crystal & symmetry & case & expt. & method & result \\
\hline
ZrSn$_2$ & P6$_2$22, No. 180 & (10$\bar{1}$1) surface plane & - & r²SCAN & WF 4.31 eV \\
zirconium diarsenide (ZrAs$_2$) & Pnma, No. 62 & (101) surface plane & - & r²SCAN & WF 4.05 eV \\
SrSi$_7$P$_{10}$ & P1, No. 1 & - & - & r²SCAN & calculated band-gap energy 1.01 eV \\
scheelite strontium tungstate & - & - & formation enthalpy = -1639 kJ/mol (298 K, Barin's thermochemical tables) & r²SCAN & E$_f$ -2.89 eV atom⁻¹ \\
BaMgO$_2$ & P3$_1$21, No. 152 & - & - & r²SCAN & elongation of the Wulff shape 1; flatness of the equilibrium crystal shape 1; surface area fraction of the dominant form on the equilibrium crystal shape 31 %; ⟨γ⟩_Wulff 1.07 J m⁻²; E$_f$ of a 5 nm nanoparticle -2.671 eV atom⁻¹; sphericity of the equilibrium crystal shape 0.97 \\
Bi$_8$Rh$_8$O$_{27}$ & P$\bar{4}$m2, No. 115 & - & - & r²SCAN & mean atomic volume 12.4 Å³ per atom \\
AlB2-type NbB2 & P6/mmm & - & - & r²SCAN & bulk elastic modulus 296 GPa \\
alpha-yttrium pyrosilicate & - & - & Y2Si2O7 (γ, P21/c): bulk modulus = 112 GPa (ceramic) & r²SCAN & bulk elastic modulus 137 GPa \\